compound & space group & case & experimental value & method & remark & highest optical phonon frequency at Γ [1/cm] \\
\hline
Sn2TaSe4Te2 & #12 & biaxially strained by +1% in the (001) plane & - & rVV10 & without LO-TO splitting & 192 \\
zinc blende magnesium selenide & - & biaxially strained by +3% in the (001) plane & - & r²SCAN+D3(BJ) & without LO-TO splitting & 277 \\
Mo3S3Se2Te & #8 & - & - & r²SCAN+D3(BJ) & without LO-TO splitting & 428 \\
Ga4Al2As5Sb & #156 & - & - & PET-MAD-S 1.6 (machine-learned potential) & without LO-TO splitting & 367 \\
ZrHf2Mo & #123 & - & - & HSE06 & without LO-TO splitting & 168 \\
LiAuTe & F-43m & - & - & PBEsol & without LO-TO splitting & 234 \\
Cu2ZnBr4 & #111 & - & - & r2SCAN & without LO-TO splitting & 205 \\
Na2SnZrTe4 & #10 & - & - & PBEsol & without LO-TO splitting & 190 \\
TaPt & #123 & - & - & PET-OMat-S (machine-learned potential) & without LO-TO splitting & 160 \\
ordered PbGe0.5Sn0.5 & #156 & biaxially strained by -2.4% in the (0001) plane & - & LDA & without LO-TO splitting & 200 \\
Rb2CaMgAs2 & #115 & - & - & r2SCAN & without LO-TO splitting & 251 \\
ordered Mg0.5Cd1.5PbO4 & #166 & - & - & PBEsol & without LO-TO splitting & 565 \\
BaCrNiAs2 & #119 & at 4 GPa & - & r2SCAN & doubtful; without LO-TO splitting & 304 \\
NaO2Cl & #63 & - & - & r²SCAN+D4 & without LO-TO splitting & 827 \\
GeO2 (germania) & #40 & - & GeO2 (rutile, P42/mnm): highest zone-centre phonon = 870 cm⁻¹ (single crystal, nonpolarized backscattering Raman) & PET-OMAD-S (machine-learned potential) & without LO-TO splitting & 914 \\
Te2O3F2 & #2 & biaxially strained by +2% in the (001) plane & - & HSE06+D3(BJ) & without LO-TO splitting & 768 \\